First-principles data

When Hg3SSe2 in Imm2 is calculated with DFT-PBEsol, the enthalpy of formation is -0.19 eV/atom.
When TaZr2C3 in P-6m2 is calculated with DFT-r2SCAN (remark: doubtful: it includes the strain energy of another functional's geometry), the enthalpy of formation is -0.74 eV/atom.
When Gd4NiGa in F-43m is calculated with PBE+U, the enthalpy of formation is -0.30 eV/atom.
We ran DFT-r2SCAN on PtPd2NiSi4 in Pm (remark: doubtful: it includes the strain energy of another functional's geometry) and found that its enthalpy of formation is -0.53 eV/atom.
When SnZn4S3Se2 in R3m is calculated with LAK (remark: doubtful: it includes the strain energy of another functional's geometry), the enthalpy of formation is -0.81 eV/atom.
We ran DFT-PBEsol on TaTiSi2 in Pmmm and found that its enthalpy of formation is -0.47 eV/atom.
Experiment gives SrB6 (Pm-3m) a formation enthalpy of -50.4 kcal/mol (298 K). We ran DFT-PBE on SrB6 in Pm-3m and found that its enthalpy of formation is -0.45 eV/atom.
We ran r2SCAN+D3(BJ) on Au2ZnSiH8 in P3m1 and found that its enthalpy of formation is 0.44 eV/atom.
We ran PET-MAD-S 1.6 (machine-learned potential) on In3Al3P3Sb2As in P1 and found that its enthalpy of formation is -0.40 eV/atom.
We ran DFT-PBEsol on RuCo3Si8 in Cmmm and found that its enthalpy of formation is -0.49 eV/atom.
We ran DFT-PBE on ZrTa2TiSi4 in Pmm2 and found that its enthalpy of formation is -0.37 eV/atom.
We ran vdW-DF2 on LaOI in P4/nmm and found that its enthalpy of formation is -3.18 eV/atom.
When Al4Ge in R-3m is calculated with MACE-MPA-0 (machine-learned potential), the enthalpy of formation is 0.30 eV/atom.
When ZnGeS3 in R3m is calculated with PBE+D3(BJ), the enthalpy of formation is -0.38 eV/atom.
Measurements on SnSb2Te4 (R-3m) find a formation enthalpy of -143.6 kJ/mol (powder, 298 K, EMF of concentration cells). When SnSb2Te4 in I-4m2 is calculated with revTPSS (remark: doubtful: it includes the strain energy of another functional's geometry), the enthalpy of formation is -0.09 eV/atom.
We ran PET-MAD-S 1.6 (machine-learned potential) on Mg14AlSb in P-6m2 and found that its enthalpy of formation is -0.03 eV/atom.
We ran DFT-PBE on MoReSe4 in P-6m2 (remark: doubtful: it includes the strain energy of another functional's geometry) and found that its enthalpy of formation is -0.33 eV/atom.
We ran DFT-PBE on WGa3 in I4/mmm and found that its enthalpy of formation is 0.20 eV/atom.
When ZrPtGe in F-43m is calculated with PET-OMat-S (machine-learned potential), the enthalpy of formation is -1.01 eV/atom.
We ran DFT-PBE on In2GaAs3 in Imm2 and found that its enthalpy of formation is -0.28 eV/atom.
When NbW in Cmmm is calculated with TPSS (remark: doubtful: it includes the strain energy of another functional's geometry), the enthalpy of formation is -0.02 eV/atom.
We ran DFT-r2SCAN on HfTi2MoSi8 in Pm and found that its enthalpy of formation is -0.42 eV/atom.
We ran DFT-PBE on LiBaBi in P-6m2 and found that its enthalpy of formation is -0.81 eV/atom.
As measured, SrZrO3 (Pnma) has a formation enthalpy of -1767.3 kJ/mol (298 K). We ran WC on SrZrO3 in Cmcm (remark: doubtful: it includes the strain energy of another functional's geometry) and found that its enthalpy of formation is -3.52 eV/atom.